Simulation summary

With SevenNet-0 (machine-learned potential), we obtain for Sr2CaMgPb2 (No. 14) (superlattice with a 2 + 2 repeat) a Voigt–Reuss–Hill shear modulus of 10.55 GPa, a modulus of elasticity (Hill average) of 28.20 GPa, a ν_VRH of 0.336, a polycrystalline longitudinal elastic wave velocity vl of 2.837 km s⁻¹, a vt (polycrystal) of 1.410 km s⁻¹ and a Debye temperature ΘD from the average sound velocity of 145.3 K.

Calculations on a sheet of LaFI2 (two layers, parallel, I over I) with r²SCAN+D3(BJ) yield a conduction band minimum below the vacuum level of 3.72 eV.

With WC, we obtain for AlB2-type MgB2 (P6/mmm) an E_form of -0.14 eV atom⁻¹. Experimentally, it has a formation enthalpy of -51.5 kJ/mol (calorimetry).

With DFT (PBEsol), we obtain for Rb6TeSe5 (No. 157) an E_form of -0.90 eV atom⁻¹.

With DFT-LDA, we obtain for ZrAuGa (P63/mmc) a volume per atom of 17.3 Å³/atom.

Calculations on PbMgSeTe (No. 186) with AM05 (remark: doubtful: it includes the strain energy of another functional's geometry) yield an E_form of -0.67 eV atom⁻¹.

Calculations on Ta2Ti2WRu3 (No. 123) (superlattice with a 4 + 4 repeat) with r2SCAN meta-GGA yield an E_form of -0.48 eV atom⁻¹.

With optPBE-vdW, we obtain for ordered Ba2SbAs0.5P0.5Sn (No. 2) (superlattice with a 2 + 2 repeat) an E_form of -0.88 eV atom⁻¹.

Calculations on silver aluminium diselenide (No. 31) with DFT (PBEsol) yield a DOS near EF (about ±0.4 eV) of 0.046 states/eV per atom.

Calculations on CrMnAsP (No. 4) (superlattice with a 2 + 2 repeat) with HSE06 hybrid DFT (remark: doubtful: it relaxed to a cell whose proportions differ from the given one's by over 8%) yield a calculated electronic band gap of 0.00 eV.

Calculations on ordered Ba0.5Sr0.5At2 (No. 164) (superlattice with a 2 + 2 repeat) with r²SCAN+D3(BJ) yield a volume per atom of 51.8 Å³/atom.

Calculations on BaPdAgBiSb (No. 28) (superlattice with a 2 + 2 repeat) with r2SCAN meta-GGA yield a volumetric mass density of 8.465 g cm⁻³, a mean nearest-neighbor separation of 2.931 Å, a lattice parameter along the a axis of 6.897 Å, a cell parameter along the b axis of 11.23 Å, a c-axis length of 6.909 Å and a Sb–neighbour distance averaged over the 4 closest atoms of 2.751 Å.